Computed values

According to HSE06, InPtMg (F-43m, cubic) (remark: without LO-TO splitting) has a top zone-centre optical mode of 230 cm^-1.
At the vdW-DF-cx level, Zn<sub>3</sub>Ca<sub>2</sub> (P-3m1, trigonal) (remark: without LO-TO splitting) shows a top zone-centre optical mode of 251 cm^-1.
According to PBEsol, Zn<sub>3</sub>STe<sub>2</sub> (C222, orthorhombic) (remark: without LO-TO splitting) has a top zone-centre optical mode of 258 cm^-1.
According to PBEsol, HgCd<sub>2</sub>MgSSe<sub>3</sub> (Pm, monoclinic) (remark: without LO-TO splitting) has a top zone-centre optical mode of 313 cm^-1.
According to r2SCAN+D3(BJ), SrCaI4 (P2/m) (-2% biaxial strain in the (100) plane) (remark: without LO-TO splitting) has a top zone-centre optical mode of 199 cm^-1.
At the PBEsol level, CuLiSe (F-43m, cubic) (remark: without LO-TO splitting) shows a top zone-centre optical mode of 343 cm^-1.
According to MACE-MPA-0 (machine-learned potential), MoP (P-6m2) (+2.25% shear strain between [11-20] and [1-100]) (remark: without LO-TO splitting) has a top zone-centre optical mode of 231 cm^-1. As measured, unstrained MoP (P-6m2) has a highest zone-centre phonon of 409 cm⁻¹ (single crystal, Raman at room temperature).
At the PET-MAD-S 1.6 (machine-learned potential) level, AlB<sub>2</sub>PAs<sub>2</sub> (Imm2, orthorhombic) (remark: without LO-TO splitting) shows a top zone-centre optical mode of 684 cm^-1.